Calculated properties

- Ga<sub>4</sub>Ir<sub>2</sub>Sc<sub>3</sub> (space group #12): DFT-r2SCAN ħω_p (intraband, unscreened) 3.78 eV, smallest eigenvalue of the unscreened plasma frequency tensor 3.40 eV, lowest-energy plasmon 16.68 eV, solar absorptivity of the opaque material 47 %, fraction of daylight transmitted by a 10-nm-thick film 26 %, width of the hyperbolic region 0.00 eV
- La<sub>6</sub>Sb<sub>2</sub>AsSe<sub>3</sub> (space group #12): r2SCAN+rVV10 ε<sub>2</sub>^inter(0.5 eV) 10, ε<sub>2</sub>^inter(0.75 eV) 2.7, ε<sub>2</sub>^inter(1 eV) 1.2, ε<sub>2</sub>^inter(1.25 eV) 0.74, ε<sub>2</sub>^inter(1.5 eV) 0.67, ε<sub>2</sub>^inter(2 eV) 4.2
- Sr2Pd5Pt5 (space group Pmmm): DFT-r2SCAN density of states at the Fermi energy 0.65 per eV per atom
- Y6Ge2PTe3 (space group C2/m): r2SCAN+rVV10 CIELAB lightness L* 65, CIE a* 2, color parameter b* 2, C* (CIELAB color) 3
- Al<sub>2</sub>AuPdLa (space group #129): DFT-r2SCAN closest Pd–Al contact distance 2.52 angstrom, closest Au–Al contact distance 2.58 angstrom, closest La–Au contact distance 3.36 angstrom
- CuDy₃SiSe₇ (space group P6₃, #173): DFT-r2SCAN mean atomic volume 23 Å³ per atom
- C<sub>2</sub>O<sub>3</sub>F<sub>6</sub> (space group #2): r2SCAN+rVV10 closest C–F contact distance 1.32 angstrom, closest C–O contact distance 1.39 angstrom, first-neighbor distance r(O–O) 1.43 angstrom
- Rb2GaNpCl6 (space group P-1): r2SCAN+rVV10 shifted to the HSE06 gap optical absorption edge at 1 μm⁻¹ (direct transitions only) 3.80 eV, calculated onset–gap separation (E<sub>onset</sub> − E<sub>gap</sub>) 0.27 eV, optical absorption edge at 10 μm⁻¹ (direct transitions only) 4.75 eV, α<sub>dir</sub>(589 nm) 0.00 per μm, ideal PCE at 0.5 μm absorber thickness (direct transitions only) 0.3 %
- Na3Bi (space group P-3c1): DFT-HSE06 calculated bandgap energy 0.2 eV; vs measured: Na3Bi (6-layer polytype, P63/mmc): band gap = 0.07 eV (film, 4 layers, 4.5 K, scanning tunnelling spectroscopy)
- PdRh<sub>4</sub> (space group #71): DFT-r2SCAN dip position in the reflection spectrum 410 nm, reflectance at the dip 75 %
- NpCs<sub>2</sub>Se<sub>3</sub> (space group #12): r2SCAN+rVV10 mean atoms-in-molecules (AIM) basin volume for Cs 38.7 Å3, mean atoms-in-molecules (AIM) basin volume for Np 21.4 Å3, mean atoms-in-molecules (AIM) basin volume for Se 38.9 Å3
- CoK<sub>3</sub>Br<sub>6</sub> (space group #14): r2SCAN+U+rVV10 mean atoms-in-molecules (AIM) basin volume for K 21.6 Å3, mean atoms-in-molecules (AIM) basin volume for Co 10.7 Å3, mean atoms-in-molecules (AIM) basin volume for Br 40.1 Å3
- high-pressure orthorhombic FeP<sub>4</sub>: DFT-r2SCAN average electron effective mass 0.70 m₀
- CuNa<sub>4</sub>KO<sub>2</sub>Se (space group #123): DFT-r2SCAN Na quadrupolar coupling magnitude 6.97 MHz, maximum sodium nuclear quadrupole resonance (NQR) frequency 3.49 MHz, Cu-site V<sub>zz</sub> -9.46 ×10²¹ V/m², EFG asymmetry parameter η at the Cu site 0.00, Cu quadrupolar coupling magnitude 50.3 MHz, maximum copper nuclear quadrupole resonance (NQR) frequency 25.2 MHz
- AgGe2SiP4 (space group Fmm2): DFT-r2SCAN Si-site V<sub>zz</sub> 0.69 ×10²¹ V/m², EFG asymmetry parameter η at the Si site 0.98
- Ga<sub>3</sub>AuCa<sub>3</sub>Ge<sub>2</sub> (space group #189): DFT-r2SCAN calculated bandgap energy 0.0 eV
- CoZn<sub>2</sub>F<sub>6</sub> (space group #15): r2SCAN+U c-axis hole mass m<sub>h</sub>,c 31 m₀
- CoCrSi<sub>2</sub> (space group #4): DFT-r2SCAN magnetization M 0.2 μB/atom
- PtLiCsCl<sub>6</sub> (space group #149): r2SCAN+rVV10 valence-band hole effective mass within the ab plane 9.8 m₀, c-axis hole mass m<sub>h</sub>,c 14 m₀
- ZnRu<sub>3</sub>Hf<sub>4</sub> (space group #47): DFT-r2SCAN 400–700 nm absorption cross section per volume of a sphere in water in the small-particle limit 12 μm²/μm³, 700–1350 nm absorption cross section per volume of a sphere in water in the small-particle limit 3.2 μm²/μm³
- PtPdRhW (space group #99): DFT-r2SCAN 400–700 nm absorption cross section per volume of a sphere in water in the small-particle limit 9.9 μm²/μm³, 700–1350 nm absorption cross section per volume of a sphere in water in the small-particle limit 3.0 μm²/μm³
- NiZr<sub>3</sub>Y<sub>3</sub>Te<sub>2</sub> (space group #189): DFT-r2SCAN tellurium 5s occupation number per atom 1.6, centroid of the occupied Te 5s PDOS (E<sub>F</sub> = 0) -12.67 eV, tellurium 5p occupation number per atom 4.4, centroid of the occupied Te 5p PDOS (E<sub>F</sub> = 0) -4.51 eV
- Mo<sub>2</sub>RhTlO<sub>8</sub> (space group #164): r2SCAN+SOC r2SCAN E<sub>g</sub> w/ SOC 2.06 eV
- NiAu8 (space group I4/mmm): DFT-r2SCAN magnetization M 0.0 μB/atom